Simulation summary

According to PBEsol, tetragonal ordered PdNi2Zn2.5Cd0.5 [I4/mmm] has a longitudinal speed of sound in a polycrystal of 4.973 km/s, a transverse speed of sound in a polycrystal of 2.426 km/s and an elastic Debye temperature of 347.4 K.
At the HSE06 level, Ti2NbAl9 [Fmmm] shows a longitudinal speed of sound in a polycrystal of 8.286 km/s, a transverse speed of sound in a polycrystal of 5.237 km/s and an elastic Debye temperature of 685.3 K.
According to PET-OMAD-S (machine-learned potential), cubic Bi2Pt [Fm-3m] has a longitudinal speed of sound in a polycrystal of 2.902 km/s, a transverse speed of sound in a polycrystal of 1.181 km/s and an elastic Debye temperature of 134.3 K. As measured, Bi2Pt (cubic beta phase, Pa-3) has a Debye temperature of 199 K (single crystal, calorimetric, relaxation calorimetry).
At the EAM (force field) level, Co7Cu [Fm-3m] shows a longitudinal speed of sound in a polycrystal of 5.366 km/s, a transverse speed of sound in a polycrystal of 2.635 km/s and an elastic Debye temperature of 393.4 K.
According to r2SCAN, tetragonal RuIrGa2 [P4/mmm] has a longitudinal speed of sound in a polycrystal of 5.435 km/s, a transverse speed of sound in a polycrystal of 2.910 km/s and an elastic Debye temperature of 405.0 K.
According to LDA, cubic MgNi3Sc4 [Im-3m] has a longitudinal speed of sound in a polycrystal of 5.942 km/s, a transverse speed of sound in a polycrystal of 3.249 km/s and an elastic Debye temperature of 429.5 K.
According to PBEsol, Pd4CuAuSn4 [C2/m] has a longitudinal speed of sound in a polycrystal of 3.929 km/s, a transverse speed of sound in a polycrystal of 1.714 km/s and an elastic Debye temperature of 216.8 K.
At the PET-MAD-S 1.6 (machine-learned potential) level, cubic Rb2NaBeF6 [Fm-3m] shows a longitudinal speed of sound in a polycrystal of 4.377 km/s, a transverse speed of sound in a polycrystal of 2.264 km/s and an elastic Debye temperature of 317.1 K.
According to PBEsol, monoclinic RbKCaPbO4 [P2/m] has a longitudinal speed of sound in a polycrystal of 4.768 km/s, a transverse speed of sound in a polycrystal of 2.682 km/s and an elastic Debye temperature of 350.9 K.
According to PBEsol, orthorhombic W2IrCu [Cmmm] has a longitudinal speed of sound in a polycrystal of 5.142 km/s, a transverse speed of sound in a polycrystal of 2.695 km/s and an elastic Debye temperature of 370.4 K.
At the PBEsol level, La2YTl3S3TeSe2 [P1] shows a longitudinal speed of sound in a polycrystal of 3.204 km/s, a transverse speed of sound in a polycrystal of 1.763 km/s and an elastic Debye temperature of 189.7 K.
According to r2SCAN, orthorhombic Mn4Fe3Ni [Fmm2] has a longitudinal speed of sound in a polycrystal of 7.598 km/s, a transverse speed of sound in a polycrystal of 4.242 km/s and an elastic Debye temperature of 649.0 K.
According to PET-MAD-S 1.6 (machine-learned potential), cubic RaHfO3 [Pm-3m] has a longitudinal speed of sound in a polycrystal of 5.094 km/s, a transverse speed of sound in a polycrystal of 2.873 km/s and an elastic Debye temperature of 383.2 K.
According to PBEsol, Mg2BeHgZn2Te6 [C2] has a longitudinal speed of sound in a polycrystal of 3.566 km/s, a transverse speed of sound in a polycrystal of 1.832 km/s and an elastic Debye temperature of 197.7 K.
According to HSE06, orthorhombic Ba2Ir2CoRhB4 [C222] has a longitudinal speed of sound in a polycrystal of 4.717 km/s, a transverse speed of sound in a polycrystal of 2.739 km/s and an elastic Debye temperature of 351.8 K.
At the PBEsol level, orthorhombic Nb5Sn [Cmmm] shows a longitudinal speed of sound in a polycrystal of 5.248 km/s, a transverse speed of sound in a polycrystal of 2.451 km/s and an elastic Debye temperature of 313.4 K.
According to PET-OMAD-S (machine-learned potential), Y6Al2C [Fm-3m] has a longitudinal speed of sound in a polycrystal of 4.992 km/s, a transverse speed of sound in a polycrystal of 3.033 km/s and an elastic Debye temperature of 343.1 K.
At the PET-OMAD-S (machine-learned potential) level, AlInGa4P4Sb2 [P1] shows a longitudinal speed of sound in a polycrystal of 4.908 km/s, a transverse speed of sound in a polycrystal of 2.750 km/s and an elastic Debye temperature of 318.4 K.
According to PET-OMat-S (machine-learned potential), cubic KNa2Bi [Fm-3m] has a longitudinal speed of sound in a polycrystal of 2.704 km/s, a transverse speed of sound in a polycrystal of 1.560 km/s and an elastic Debye temperature of 162.9 K.
According to PET-MAD-S 1.6 (machine-learned potential), cubic MgScCuZn [F-43m] has a longitudinal speed of sound in a polycrystal of 5.048 km/s, a transverse speed of sound in a polycrystal of 2.777 km/s and an elastic Debye temperature of 360.3 K.
According to PBEsol, TaNb2Au6 [R-3m] has a longitudinal speed of sound in a polycrystal of 4.286 km/s, a transverse speed of sound in a polycrystal of 2.117 km/s and an elastic Debye temperature of 276.2 K.
At the PBEsol level, orthorhombic Zn3Te2O [Cmc21] shows a longitudinal speed of sound in a polycrystal of 4.163 km/s, a transverse speed of sound in a polycrystal of 2.128 km/s and an elastic Debye temperature of 257.2 K.
According to SevenNet-0 (machine-learned potential), cubic YTiPdCu [F-43m] (remark: doubtful: the cell is unstable against strain in DFT) has a longitudinal speed of sound in a polycrystal of 3.957 km/s, a transverse speed of sound in a polycrystal of 1.245 km/s and an elastic Debye temperature of 159.8 K.
At the PET-OMat-S (machine-learned potential) level, Ti2WPt [Fm-3m] shows a longitudinal speed of sound in a polycrystal of 4.982 km/s, a transverse speed of sound in a polycrystal of 2.637 km/s and an elastic Debye temperature of 350.8 K.
At the LDA level, orthorhombic ordered Cs0.25Rb0.5K0.25H [Cmmm] shows a longitudinal speed of sound in a polycrystal of 3.032 km/s, a transverse speed of sound in a polycrystal of 1.612 km/s and an elastic Debye temperature of 187.6 K.
According to PBEsol, cubic Hf3ZrC [Pm-3m] has a longitudinal speed of sound in a polycrystal of 4.525 km/s, a transverse speed of sound in a polycrystal of 2.389 km/s and an elastic Debye temperature of 300.5 K.
According to optPBE-vdW, CaMgIn2 [Fm-3m] has a longitudinal speed of sound in a polycrystal of 3.566 km/s, a transverse speed of sound in a polycrystal of 1.941 km/s and an elastic Debye temperature of 217.8 K.
According to MACE-MPA-0 (machine-learned potential), cubic Nb2CrFe [Fm-3m] has a longitudinal speed of sound in a polycrystal of 5.879 km/s, a transverse speed of sound in a polycrystal of 2.620 km/s and an elastic Debye temperature of 360.0 K.
At the PBEsol level, monoclinic ordered Ba2Si0.5Ge0.5S2Se2 [Pm] shows a longitudinal speed of sound in a polycrystal of 3.454 km/s, a transverse speed of sound in a polycrystal of 1.927 km/s and an elastic Debye temperature of 210.5 K.
At the PET-OMat-S (machine-learned potential) level, cubic FeCo2Pb [Fm-3m] shows a longitudinal speed of sound in a polycrystal of 3.909 km/s, a transverse speed of sound in a polycrystal of 1.525 km/s and an elastic Debye temperature of 212.7 K.
According to PET-MAD-S 1.6 (machine-learned potential), cubic ZrZnCuIn [F-43m] has a longitudinal speed of sound in a polycrystal of 4.105 km/s, a transverse speed of sound in a polycrystal of 1.915 km/s and an elastic Debye temperature of 249.7 K.
At the PBEsol level, rhombohedral KFeO3 [R3] shows a longitudinal speed of sound in a polycrystal of 5.911 km/s, a transverse speed of sound in a polycrystal of 3.233 km/s and an elastic Debye temperature of 458.1 K.